| formula | space group | case | experimental value | method | remark | result |
|---|---|---|---|---|---|---|
| YSc4Al3N8 | R3m | substitutional As on the N site (As_{N}) (site 7 of 8), 12.5% As doping | - | HSE | - | computed gap between the highest occupied and lowest unoccupied levels 0.000 eV |
| Ti3TaGa2C2 | P3m1 | (11-20) surface plane, 7.6 Å slab | - | MS-B86bl | - | density of states within about 0.2 eV of the Fermi energy 0.593 states/eV per atom |
| MnP-type palladium monogermanide | Pnma | (110) surface plane, 9.1 Å slab | - | HSE | - | electron work function 4.4 eV |
| pyrite-type magnesium dioxide | - | substitutional Sb on the Mg site (Sb_{Mg}), 1 in every 16 substituted | MgO2 (Pa-3): optical gap 4.41 eV (nanostructure, UV-Vis absorption) | HSE | - | computed widest band gap in the vicinity of the Fermi level 3.201 eV; computed gap between the highest occupied and lowest unoccupied levels 0.000 eV; M_tot per cell 1 μ_B; maximum site-projected spin moment 0.089 μ_B |
| CaTiIrGa | F-43m | - | - | HSE | - | length of lattice vector a 6.415 Å; D_calc 8.803 g cm⁻³; average nearest-neighbor distance 2.778 Å; mean bond length at the Ti site for 8-fold coordination 2.778 Å |
| Y2CuAl3 | P3m1 | - | - | PET-OMat-S (machine-learned potential) | - | shear modulus (VRH average) 52.00 GPa; Hill-averaged Young's modulus 126.3 GPa; c11 153.7 GPa; c12 50.25 GPa; c13 44.83 GPa; c33 96.02 GPa |
| Ga2Al3P3Sb2 | Imm2 | neutral P on the Ga site (P_{Ga}), 30 atoms per supercell | - | r²SCAN | - | average outward displacement of the defect's nearest neighbors 0.037 Å; displacement d_max of the most displaced host atom 0.239 Å |
| CoCu | R-3m | - | - | HISS | - | maximum site-projected spin moment 1.886 μ_B |
| Au8Ag3Ga2 | Cmmm | neutral Ag on the Au site (Ag_{Au}) (9-fold site), 26 atoms per supercell | - | r²SCAN | - | average outward displacement of the defect's nearest neighbors 0.012 Å; displacement d_max of the most displaced host atom 0.067 Å |
| AcBr2I | Cmcm | (100) surface, 9.6 Å film | - | TASK | - | E_vac − E_VBM 6.2 eV |
| YNiGa | Pnma | neutral vacancy on the Ga sublattice (V_{Ga}), 24 atoms per supercell | - | LDA | - | density of states within about 0.4 eV of the Fermi energy 0.728 states/eV per atom |
| Cd4S3Te | R3m | (11-20) surface plane, 4.2 Å slab | - | SG4 | - | computed bandgap energy 2.2 eV |
| Sc6AlN7 | R-3m | - | - | PET-OMat-S (machine-learned potential) | - | shear modulus (VRH average) 142.2 GPa; Hill-averaged Young's modulus 344.6 GPa; c11 398.4 GPa; c12 110.0 GPa; c13 86.61 GPa; c33 427.5 GPa |
| CuGa4AlTe8 | P-42m | neutral Te interstitial (Te_{i}), relative to the pure elements, supercell of 28 atoms | - | LDA | doubtful: it includes the strain energy of another functional's geometry | formation energy 1.8 eV |
| In3Ga2Te3Se2 | I4/mmm | (100) surface plane, 8.3 Å slab | - | optPBE-vdW | - | density of states within about 0.2 eV of the Fermi energy 0.143 states/eV per atom |
| IrCo2Ni | P4/mmm | substitutional Mn on the Co site (Mn_{Co}), 12.5% Mn doping | - | r²SCAN | - | unit-cell parameter c 3.675 Å; ⟨d⟩ from the doped site to its 12 NNs 2.598 Å; atomic volume change ΔΩ/Ω0 1.179 % |